Compound; Space group; Case; Theory; Theoretical direct gap E_g,dir [eV]; lab value
SnMgN2; R3m; -; HSE; 0.706; SnMgN2 (alloy, Fm-3m): band gap 2.3 eV
HfGeO4; Cmmm; -; GW (G0W0 from PBE); 3.524; -
KH; Fm-3m; -; PBE0@PBE; 5.229; -
Mo2SSe3; Pmn21; -0.8% biaxial strain in the (001) plane; r²SCAN+D3(BJ); 1.341; -
AgSbCl4; C2/m; -; rVV10; 1.476; -
wurtzite GaN; P63mc; -; revPBE; 1.760; band gap 3.4 eV (wurtzite, at Γ)
Ti2HfSr3O9; P4/mmm; -; PBE0; 4.320; -
SnZn3Hf4O12; Im-3; -; HSE06@PBE; 4.877; -
AlLaPbO4; I4mm; -; GW (G0W0 from PBE); 4.182; -
ordered Sc0.25Ga0.75N; P-6m2; under an applied pressure of 1.5 GPa; GGA-PBEsol; 0.906; -
CdCl2; R-3m; +3% biaxial strain in the (0001) plane; HSE06@PBE; 4.550; unstrained CdCl2 (R-3m): band gap 6.4 eV (single crystal, near-normal-incidence reflectance)
ordered PbHf0.5Ti0.5O3; Fm-3m; -; HSE03; 3.775; -
InBiSe3; -; 2D slab, biaxial strain ε_∥ = +3%; PBE+rVV10L; 1.296; -
InAgK2Cl6; Fm-3m; -; GGA-PBEsol; 0.754; -
In3PAs2; Pmm2; ε_biax = +2% in the (001) plane; HSE; 0.444; unstrained In3PAs2 (alloy, F-43m): band gap 0.7 eV (0 K, transmission edge and photoluminescence)
PbFCl; F-43m; -; HSE06@PBE; 5.111; PbFCl (P4/nmm): optical gap 4.59 eV (single crystal, transmission edge)
WZrAg2S6; R3; -; HSE06@PBE; 1.412; -
AlGaAs2; Pmn21; -; GW (G0W0 from PBE); 1.673; -
ordered In0.8Al0.2N; R-3m; -; LAK; 1.444; -
ordered Cd0.5Zn0.5Te; P63mc; -; GGA-PBEsol; 0.537; -
GeSe2; Fdd2; +2.25% biaxial strain in (001), no Poisson relaxation; GGA-PBE; 1.455; unstrained GeSe2 (P21/c): band gap 2.74 eV (at an unstated temperature)
ZnBeSeTe; Pmm2; -; LDA; 1.299; -
BaGa2ZrO6; P4/mmm; on the lattice of BaAl2ZrO6; PW91; 2.300; -
TiAl2PbO6; P4/mmm; -; mBJ; 1.079; -